Simulation summary

We ran r2SCAN meta-GGA on the (010) surface plane of tantala (Ta<sub>2</sub>O<sub>5</sub>) (Pmmn) (6.5-Å-thick slab) (remark: doubtful: it includes the strain energy of another functional's geometry) and found that its E<sub>surf</sub> is 0.83 J m⁻².
Experiment gives PdGe (Pnma) a volume of 15.75 Å³/atom (diffraction). We ran DFT (PBEsol) on MnP-type PdGe (Pnma) and found that its atomic volume is 15.8 Å3/atom.
When a neutral Ca vacancy in CaMgO4 (P21/c) (24-atom cell, from the pure elements) is calculated with DFT (PBEsol), the ΔE<sub>f</sub> is 7.86 eV.
We ran DFT (PBE) on a Mn dopant on a Ru site in Ru<sub>2</sub>CoSn (Fm-3m) (substitution level 1/16) and found that its lattice constant a is 6.197 angstrom, its average distance from the dopant site to its 8 nearest neighbors is 2.657 angstrom and its volume change per atom is -0.043 %.